With RPBE, we obtain for rhombohedral ScInAl2O6 (R3, #146) ((11-20) plane strained biaxially by +2%) a V/N of 11 Å³ per atom.
Calculations on PbGe3 (P3m1) with LDA yield a V/N of 25 Å³ per atom.
With LDA, we obtain for hexagonal B3N2P (P6_3/mmc, #194) a V/N of 11 Å³ per atom.
With GGA-PBE, we obtain for monoclinic Hf2V2CN3 (C2/m, #12) a V/N of 10 Å³ per atom.
Calculations on tetragonal BaCaO2 (P4/mmm, #123) with MACE-MPA-0 (machine-learned potential) yield a V/N of 18 Å³ per atom.
With GGA-PBE, we obtain for cubic SnTe a V/N of 33 Å³ per atom. Measurements on SnTe (Fm-3m) find a volume of 31.45 Å³/atom (diffraction).
With PBE+D3(BJ), we obtain for tetragonal SnZnO2 (P4mm, #99) (at p = 1 GPa) a V/N of 16 Å³ per atom.
Calculations on tetragonal NaMgAs (P4/nmm, #129) ((001) plane strained biaxially by -1.2%) with PBE+D3(BJ) yield a V/N of 22 Å³ per atom. When unstrained NaMgAs (P4/nmm) is measured, the volume is 23.26 Å³/atom (diffraction).
Calculations on GeTiO4 (F-43m) (-1.5% biaxial strain in the (001) plane) with rigid-ion Morse (force field) yield a V/N of 22 Å³ per atom.
With GGA-PBEsol, we obtain for In4AlSb2As3 (C2) a V/N of 29 Å³ per atom.
With GGA-PBEsol, we obtain for monoclinic Y2GeO5 (C2/c, #15) ((100) plane strained biaxially by -2.4%) a V/N of 13 Å³ per atom. In the lab, unstrained Y2GeO5 (C2/c) shows a volume of 14.09 Å³/atom (300 K, diffraction).
Calculations on tetragonal Ba2MnVSb4 (I-4m2, #119) with GGA-PBEsol (remark: not the ground state) yield a V/N of 29 Å³ per atom.
Calculations on cubic RbTlPtI6 (F-43m, #216) with GGA-PBEsol yield a V/N of 37 Å³ per atom.
With PET-OMat-S (machine-learned potential), we obtain for rhombohedral TiMo2Ni9 (R3m, #160) (+0.5% strain applied along the [0001] axis) a V/N of 12 Å³ per atom.
Calculations on Co2PAs (Pmc21) (-1.2% biaxial strain in the (001) plane) with GGA-PBEsol yield a V/N of 12 Å³ per atom.
With PBE+D3, we obtain for calcite-type CdCO3 ((10-10) plane strained biaxially by -1.2%) a V/N of 12 Å³ per atom. As measured, unstrained CdCO3 (R-3c) has a volume of 11.39 Å³/atom (diffraction).
Calculations on orthorhombic Ag5CuSn2 (Pmm2, #25) with PET-OMat-S (machine-learned potential) yield a V/N of 19 Å³ per atom.
Calculations on tetragonal HfZrO4 (P-4m2, #115) with vdW-DF2 yield a V/N of 12 Å³ per atom.
Calculations on rhombohedral Al3GaO6 (R32, #155) (39% unlike-species pairs, R32 ordering) with GGA-PBE yield a V/N of 9 Å³ per atom.
Calculations on GeSiCSn (P3m1) with rev-vdW-DF2 yield a V/N of 19 Å³ per atom.
With GGA-PBEsol, we obtain for monoclinic CsLuC2O6 (C2/c, #15) (at p = 5 GPa) a V/N of 13 Å³ per atom.
With GGA-PBEsol, we obtain for orthorhombic WGeSi (Cmcm, #63) ((010) plane strained biaxially by +2%) a V/N of 15 Å³ per atom.
Calculations on zinc-blende CdO with GGA-PBE yield a V/N of 17 Å³ per atom. Experiment gives CdO (Fm-3m) a volume of 12.95 Å³/atom (diffraction).
With r²SCAN, we obtain for rhombohedral Y2CdP2Br2 (R3m, #160) a V/N of 29 Å³ per atom.
With GGA-PBEsol, we obtain for Zr4CAs4 (I4/mmm) (at 6 GPa) a V/N of 24 Å³ per atom.
With LDA, we obtain for rhombohedral Sc2Bi2Te3 (R-3m, #166) a V/N of 29 Å³ per atom.
With GGA-PBEsol, we obtain for orthorhombic Ag2CuSn (Pmm2, #25) ((001) plane strained biaxially by +0.8%) a V/N of 17 Å³ per atom.
Calculations on monoclinic SnMgO2 (Cm, #8) with LDA yield a V/N of 17 Å³ per atom.
With GGA-PBE, we obtain for rock-salt SiC (Fm-3m) a V/N of 8 Å³ per atom. As measured, SiC (R3m) has a volume of 10.35 Å³/atom (diffraction).
Calculations on hexagonal CrMoCN (P-6m2, #187) with GGA-PBEsol yield a V/N of 9 Å³ per atom.
Calculations on orthorhombic tridymite (SiO2) (C222_1, #20) (+3% strain applied along the [010] axis) with revPBE yield a V/N of 16 Å³ per atom. In experiments on unstrained SiO2 (C2221), the volume is 15.08 Å³/atom (diffraction).
Calculations on tetragonal Mg5Zn2O7 (I4/mmm, #139) with rigid-ion Morse (force field) yield a V/N of 9 Å³ per atom.